With r2SCAN+D3(BJ), we obtain for SnPtS4 (P3m1) a bulk modulus B of 43 GPa.
Calculations on EuSiSb2 (P3m1) with DFT (PBEsol) yield an avg. Fermi velocity v_F of 2.709 10⁵ m/s and a highest spin moment of any atom of 6.728 μ_B.
With LAK, we obtain for InNiCo (P3m1) (+1% (0001) biaxial strain) a total magnetic moment per atom of 0.6 μ_B/atom.
Calculations on Ga2InP3 (Imm2) (+2% (001) biaxial strain) with MS2 yield a calculated band gap of 1.6 eV.
With PET-OMAD-S+D3(BJ) (machine-learned potential), we obtain for tsumoite (bismuth monotelluride) (-1.2% (0001) biaxial strain) a cell volume per atom of 31 A^3/atom. Experimentally, unstrained BiTe (P-3m1) has a volume of 33.89 Å³/atom (diffraction).
Calculations on PbCuLiN2 (P-4m2) with DFT (PBEsol) yield a cell volume per atom of 13 A^3/atom.
With DFT (PBEsol), we obtain for PdNi6 (Immm) (+0.8% biaxial strain in the (010) plane) a unit-cell edge length a of 2.548 Å, a b lattice parameter of 3.423 Å, a c lattice constant of 17.82 Å, a ρ of 9.797 g/cm^3, a ⟨d_NN⟩ of 2.448 Å and a d_min(Ni–first shell) of 2.427 Å.
Calculations on TaHfO4 (P21/c) with TPSS (remark: doubtful: it includes the strain energy of another functional's geometry) yield an energy per atom referenced to the R-3m structure of -79.40 meV/atom.
With GFN1-xTB (tight binding), we obtain for GaIn2N3 (Cm) (uniaxially strained by +2.4% along [001], zero transverse strain) a strain energy E_s of 3.567 meV/atom and a σ_uniaxial (tensile > 0) of 2.980 GPa.
With DFT (PBE), we obtain for a 2D form of AuC12 a D(E) averaged from about 0.2 eV below to about 0.2 eV above E_F of 0.101 states/eV per atom.
With DFT (PBE), we obtain for β-cuprous chloride (uniaxial strain ε = -2% along [11-20]) a c lattice constant of 6.355 Å, a ρ of 4.136 g/cm^3, a ⟨d_NN⟩ of 2.324 Å, a d_min(Cu–first shell) of 2.324 Å, a longest Cu–neighbour distance in the first coordination sphere of 2.359 Å and an average transverse strain of 0.750 %. Experimentally, unstrained CuCl (P63mc) has a = 3.91, c = 6.42 Å (high-temperature form, above 412 C). Experimentally, unstrained CuCl (cubic, F-43m) has a density of 4.14 g/cm³ (298 K).
Calculations on TaMg2Sb3O12 (Cmm2) with DFT (PBEsol) yield a S-wave velocity of the polycrystalline material of 3.851 km/s and a θ_D from elastic constants of 567.3 K.
With DFT-LDA, we obtain for BiLiF4 (R-3m) a bulk modulus B of 58 GPa.
With PET-OMAD-S (machine-learned potential), we obtain for AuNaCl2 (Amm2) (remark: without LO-TO splitting) a highest Γ-point phonon frequency of 200 cm⁻¹.
With rev-vdW-DF2, we obtain for TaW3Si5 (Cm) a cell volume per atom of 15 A^3/atom.
Calculations on CaLi2Si (P4/mmm) (P4/mmm-ordered, unlike-pair fraction 33%) with DFT (PBE) (remark: doubtful) yield a D(E) averaged from about 0.4 eV below to about 0.4 eV above E_F of 0.532 states/eV per atom.
With DFT (PBE), we obtain for PbTiO3 (PTO) (R3m) a formation energy from the elements of -2.3 eV atom⁻¹. In experiments on PbTiO3 (macedonite, P4mm), the formation enthalpy is -1198.7 kJ/mol (298.15 K).
With r2SCAN meta-GGA, we obtain for AlGa2N3 (Immm) a ρ of 6.386 g/cm^3, a ⟨d_NN⟩ of 2.064 Å, a unit-cell edge length a of 2.945 Å, a b lattice parameter of 4.164 Å, a c lattice constant of 8.841 Å and a mean bond length between the Ga site and its 6 nearest neighbours of 2.096 Å.
Calculations on ordered In0.5Ga0.5S0.125Se0.875 (P3m1) with r2SCAN+D3(BJ) yield a calculated band gap of 1.0 eV.
Calculations on GaBP2 (R3m) (+1.6% biaxial strain in the (0001) plane) with PET-OMat-S (machine-learned potential) yield a strain energy E_s of 5.383 meV/atom and a mean in-plane stress σ_∥ (positive = tensile) of 3.294 GPa.
With DFT (PBEsol), we obtain for ordered Al0.75In0.25P (P-43m) ((001) plane strained biaxially by +1%, remaining dimensions unchanged) a directional harmonic mean hole mass ⟨1/m_h*⟩⁻¹ of 0.341 m_e, a strain energy E_s of 2.320 meV/atom and a mean in-plane stress σ_∥ (positive = tensile) of 1.732 GPa.
With DFT (PBEsol), we obtain for Zr2PbSrO6 (I-42m) (-1.5% (001) biaxial strain) a lowest zone-centre optic mode frequency (negative when imaginary) of -74.86 cm⁻¹.
Calculations on ScCuFe2S4 (P4/mmm) (on the lattice of ScCuMn2S4) with DFT (PBEsol) yield a total magnetic moment per atom of 0.6 μ_B/atom.
With WC, we obtain for chalcopyrite ZGP (uniaxial strain ε = +1% along [001]) an effective mass of electrons of 0.35 m_e.